We ran PBEsol on Ir3Rh (Pm-3m, no. 221) and found that its longitudinal speed of sound in a polycrystal is 5.744 km/s, its transverse speed of sound in a polycrystal is 3.332 km/s and its elastic Debye temperature is 457.6 K.
When B2 RuGa (lattice fixed to that of RuAl) is calculated with PET-OMAD-S (machine-learned potential), the longitudinal speed of sound in a polycrystal is 5.672 km/s, the transverse speed of sound in a polycrystal is 2.959 km/s and the elastic Debye temperature is 417.6 K.
When Pd (Fm-3m) is calculated with PBEsol, the longitudinal speed of sound in a polycrystal is 4.787 km/s, the transverse speed of sound in a polycrystal is 2.090 km/s and the elastic Debye temperature is 287.5 K. Experiment gives Pd (Fm-3m) a longitudinal speed of sound of 4540 m/s, or 4.54 km/s (fcc, 293 K), a transverse speed of sound of 1900 m/s (fcc) and a Debye temperature of 274 K (low-temperature value).
When NbFeSb (F-43m) is calculated with PBEsol, the longitudinal speed of sound in a polycrystal is 5.841 km/s, the transverse speed of sound in a polycrystal is 3.148 km/s and the elastic Debye temperature is 406.8 K. In experiments on it, the Debye temperature is 375 K (polycrystal, calorimetric, C/T vs T² fit below 11 K).